[HSE06@PBE] CdZnSiO₄ (Imma, no. 74): theoretical smallest direct gap = 2.789 eV
[r2SCAN+rVV10] ZrSi₂N₄ (R3m, no. 160): theoretical smallest direct gap = 2.588 eV
[HSE06@PBE] TaSbO₅ (I4mm, no. 107), P = 3 GPa: theoretical smallest direct gap = 3.864 eV
[AM05] Rb₂PNO₆ (Pm, no. 6), at the lattice parameters of K₂PNO₆: theoretical smallest direct gap = 3.076 eV
[HSE06] ordered Mg₀.₅Cd₀.₅Se (I4̄2d, no. 122): theoretical smallest direct gap = 2.587 eV
[r2SCAN0] Li₃AlAs₂Mo₂O₁₄ (P1̄, no. 2): theoretical smallest direct gap = 5.399 eV
[PBEsol0] GeSi2 (P3m1): theoretical smallest direct gap = 2.420 eV
[PBE] yttrium(III) oxide (P4̄2₁c, no. 114): theoretical smallest direct gap = 3.528 eV; vs measured: Y2O3 (cubic, Ia-3): band gap = 5.6 eV
[GW (G0W0 from PBE)] cubic rubidium trifluorocadmate (Pm3̄m, no. 221), under +1.5% shear between [001] and [110]: theoretical smallest direct gap = 7.753 eV
[HSE06@PBE] cadmium diiodide, free-standing 2D crystal: theoretical smallest direct gap = 3.608 eV
[LAK] Sn2ZrHfO6 (Pmm2): theoretical smallest direct gap = 2.435 eV
[PBE] potassium yttrium tetrafluoride (R3̄m, no. 166): theoretical smallest direct gap = 7.460 eV
[HSE06] zinc-blende lithium iodide: theoretical smallest direct gap = 5.316 eV; vs measured: LiI (NaCl structure, Fm-3m): band gap = 6.1 eV
[HSE06@PBE] SnWO₅ (Pm, no. 6): theoretical smallest direct gap = 2.696 eV
[r2SCAN] CdSbS2Br (C2/m), -1.5% uniaxial strain along [100]: theoretical smallest direct gap = 1.865 eV
[HSE06@PBE] K₂NaAsCl₆ (Fm3̄m, no. 225), P = 2 GPa: theoretical smallest direct gap = 4.266 eV
[HSE06@PBE] Li2ClF (P4/mmm), +1.5% uniaxial strain along [100]: theoretical smallest direct gap = 7.911 eV
[GW (G0W0 from PBE)] ordered Mg₀.₅Zn₀.₅O (R3m, no. 160): theoretical smallest direct gap = 3.413 eV; vs measured: Mg0.5Zn0.5O (alloy, P63mc): band gap = 4.5 eV (film)
[r2SCAN] 4H-carborundum, under biaxial strain of +3.6% in the (0001) plane: theoretical smallest direct gap = 3.614 eV; vs measured: unstrained SiC (cubic, F-43m): smallest direct gap = 6.0 eV (300 K)
[PBE] BiSb₃S₆, free-standing 2D crystal, uniaxially strained in-plane by +2%, normal to a shortest lattice vector, remaining dimensions unchanged: theoretical smallest direct gap = 1.579 eV
[HSE06] magnesium silicon nitride (P3m1, no. 156): theoretical smallest direct gap = 2.752 eV; vs measured: MgSiN2 (Pna21): smallest direct gap = 6.35 eV (film, optical transmittance)
[HSE06@PBE] La₃LuO₆ (Cm, no. 8): theoretical smallest direct gap = 5.854 eV
[PBEsol] thortveitite-type In2Ge2O7 (C2/m), -1.5% uniaxial strain along [001]: theoretical smallest direct gap = 1.996 eV; vs measured: unstrained In2Ge2O7 (C2/m): band gap = 4.43 eV
[GW (G0W0 from PBE)] ordered In₀.₅Ga₀.₅S (P6̄m2, no. 187): theoretical smallest direct gap = 1.876 eV